Calculated properties

When Ta<sub>3</sub>NbN<sub>4</sub>O<sub>4</sub> (Cm, monoclinic) is calculated with LDA, the theoretical band gap is 1.98 eV.
We ran PW91 on SrAl2HfO6 (Imm2) (on the lattice of BaAl2HfO6) and found that its theoretical band gap is 4.00 eV.
We ran PBEsol on ordered PbS<sub>0.5</sub>Se<sub>0.5</sub> (P4/mmm, tetragonal) (at p = 3 GPa) and found that its theoretical band gap is 0.00 eV. Measurements on PbS0.5Se0.5 (alloy, Fm-3m) at ambient pressure find a band gap of 0.33 eV (300 K).
We ran HSEsol on anatase-type SnO<sub>2</sub> and found that its theoretical band gap is 3.18 eV. As measured, SnO2 (rutile, P42/mnm) has a band gap of 3.5 eV.
When cubic perovskite AgNbO<sub>3</sub> is calculated with HSE06@PBE, the theoretical band gap is 3.34 eV. Experiment gives AgNbO3 (Pbcm) a band gap of 2.8 eV (polycrystal, UV-vis absorption).
When CdI2-type HfS<sub>2</sub> is calculated with vdW-DF-C09, the theoretical band gap is 0.72 eV. In the lab, it shows a band gap of 1.96 eV (indirect).
We ran LDA on Cs<sub>6</sub>OCl<sub>4</sub> (R-3c, rhombohedral) and found that its theoretical band gap is 2.10 eV.
When gamma-TaNO is calculated with PBEsol, the theoretical band gap is 2.19 eV. In experiments on it, the band gap is 2.03 eV (powder, optical).
We ran GW (G₀W₀@PBE) on wurtzite GaN (P63mc) and found that its theoretical band gap is 2.90 eV. In the lab, it shows a band gap of 3.42 eV (wurtzite).
When W3Mo (P2/m) (-2.4% biaxial strain in the (100) plane, other dimensions held) is calculated with AM05, the theoretical band gap is 0.00 eV.
We ran WC on LiPt<sub>4</sub>Au<sub>2</sub>Cd (Pmmm, orthorhombic) ((001) biaxial strain, ε = +2.4%) and found that its theoretical band gap is 0.00 eV.
When a sheet of MoSeTe is calculated with WC, the theoretical band gap is 1.34 eV.
We ran LDA on Ga<sub>2</sub>NAs (Cm, monoclinic) ((001) biaxial strain, ε = -0.5%) and found that its theoretical band gap is 0.00 eV.
When beta-Si<sub>3</sub>N<sub>4</sub> (+2.25% [0001]/[11-20] shear strain) is calculated with RPBE, the theoretical band gap is 4.11 eV. In experiments on unstrained Si3N4 (amorphous), the band gap is 5.0 eV (stoichiometric).
We ran GFN1-xTB (tight binding) on 3C-SiC (F-43m, cubic) ((111) biaxial strain, ε = -0.5%) and found that its theoretical band gap is 1.91 eV. Measurements on unstrained SiC (β, sphalerite, F-43m) find a band gap of 2.3 eV (298 K).
We ran HSE06@PBE on InGaAlP3 (P3m1) (+2% biaxial strain in the (0001) plane) and found that its theoretical band gap is 1.75 eV.